Simulation summary

| Formula | Space group | System | Functional | Remark | Result | experiment |
|---|---|---|---|---|---|---|
| nickel tantalum sulfide (NiTa$_{3}$S$_{6}$) | P6$_{3}$22 | (0001) surface plane | DFT (r2SCAN) | - | surface energy σ 0.52 J/m² | - |
| cadmium aluminum tin arsenide (CdAl$_{3}$SnAs$_{5}$) | P2$_{1}$ | - | r2SCAN+rVV10 | - | formation energy -0.42 eV/atom | - |
| Cs$_{2}$Na intermetallic | P4$_{2}$/mnm | - | DFT (r2SCAN) | - | density ρ 1.54 g/cm³; cohesive energy per atom 0.73 eV/atom; electronic density of states at the Fermi level N(E$_{F}$) 0.582 per eV per atom | - |
| lead zirconium nitride (Pb$_{6}$Zr$_{15}$N$_{10}$) | P$\bar{3}$m1 | (0001) surface plane | DFT (r2SCAN) | on (0001), next to Pb | activation barrier E$_{a}$ for H$_{2}$O(ads) dissociation calculated with the r2SCAN functional 2.14 eV; dissociative adsorption barrier of gas-phase H$_{2}$O (r2SCAN) 2.04 eV; adsorption energy ΔE$_{ads}$ of H$_{2}$O dissociated into neighboring fragments, calculated with r2SCAN 1.80 eV; energy of the H$_{2}$O dissociation transition state with the r2SCAN functional 2.04 eV | - |
| Au$_{2}$Al$_{3}$Pb intermetallic | R$\bar{3}$m | - | DFT (r2SCAN) | - | formation energy -0.35 eV/atom | - |
| radium lead oxide (RaPbO$_{3}$) | Pm$\bar{3}$m | - | r2SCAN+rVV10 | - | formation energy -1.93 eV/atom | - |
| europium palladium silicide (Eu$_{2}$Pd$_{6}$Si) | R$\bar{3}$m | - | DFT (r2SCAN) | - | bulk modulus K 119 GPa | - |
| Ti$_{2}$WC$_{2}$N | P6$_{3}$/mmc | - | DFT (r2SCAN) | - | shear modulus 198 GPa; Young's modulus E 491 GPa | - |
| CuS$_{2}$O$_{7}$ | C2/c | - | r2SCAN+U+rVV10 | the magnetic order is undecided | maximum local magnetic moment 0.78 Bohr magnetons; saturation magnetisation μ_0M_s 0.09 T; energy gain of the FM state over the most stable alternative spin configuration 0.0 meV per magnetic atom | - |
| CaSi$_{4}$O$_{9}$ | P$\bar{1}$ | - | DFT (r2SCAN) | - | E$_{ST}$ (hole) 1.40 eV; energy of the self-trapped hole level above the valence band maximum 3.07 eV; STH level depth on oxygen 3.07 eV | - |
| Nd$_{2}$NiGeO$_{6}$ | P2$_{1}$/c | - | DFT (r2SCAN) | - | shear modulus 82 GPa; Young's modulus E 212 GPa | - |
| manganese boride (Mn$_{3}$B) | Cmcm | (0 2 3) surface plane | DFT (r2SCAN) | - | surface energy σ 2.28 J/m² | - |
| cadmium tin fluoride (CdSnF$_{4}$) | C2/c | - | DFT (PBEsol) | - | shear modulus 19 GPa; Young's modulus E 49 GPa | - |
| LiGdSi$_{2}$N$_{4}$ | Pc | - | DFT (r2SCAN) | - | mean atomic volume 11.5 Å³/atom | - |
| thallium niobium fluoride (TlNbF$_{6}$) | R$\bar{3}$ | - | r2SCAN+rVV10 | - | shear modulus 12 GPa; Young's modulus E 30 GPa | - |
| potassium zinc hydride (KZnH$_{3}$) | P2$_{1}$2$_{1}$2$_{1}$ | - | DFT (r2SCAN) | - | formation energy -0.24 eV/atom | - |
| strontium cobalt oxide (SrCo$_{2}$O$_{4}$) | Pmmn | - | hybrid DFT (HSE06) | - | computed E$_{g}$^dir 4.12 eV; density ρ 5.62 g/cm³; energy above the lowest-energy combination of other phases -29 meV/atom | - |
| Sr$_{16}$Bi$_{7}$PtSc$_{7}$SnO$_{48}$ | P$\bar{1}$ | - | r2SCANh | - | density ρ 6.52 g/cm³ | - |
| InGeAsO$_{6}$(11$\bar{2}$1) | P321 | - | band alignment in G0W0 (on r2SCAN's bands) | about 0.4 eV more on a face of like energy | ionization energy (G0W0) 9.48 eV; G0W0 electron affinity of the most stable surface 5.18 eV | - |
| cesium platinum germanide (CsPt$_{4}$Ge$_{4}$) | I4/m | - | DFT (r2SCAN) | - | formation energy -0.47 eV/atom | - |
| Ti$_{2}$AsSe$_{2}$ | R$\bar{3}$m | - | DFT (r2SCAN) | - | formation energy -1.18 eV/atom | - |
| NaPtGa$_{2}$ intermetallic | R$\bar{3}$m | - | r2SCAN+rVV10 | - | bulk modulus K 42 GPa | - |
| trivanadium tetrasulfide | C2/m | - | DFT (r2SCAN) | - | mean atomic volume 16.6 Å³/atom | volume 15.62 Å³/atom (diffraction) |
| scandium tungsten nitride (ScW$_{4}$N$_{6}$) | P$\bar{3}$1m | neutral N vacancy ($\mathrm{V_{N}}$) | DFT (r2SCAN) | - | total magnetic moment difference (cell with one vacancy minus perfect cell) 1.12 Bohr magnetons | - |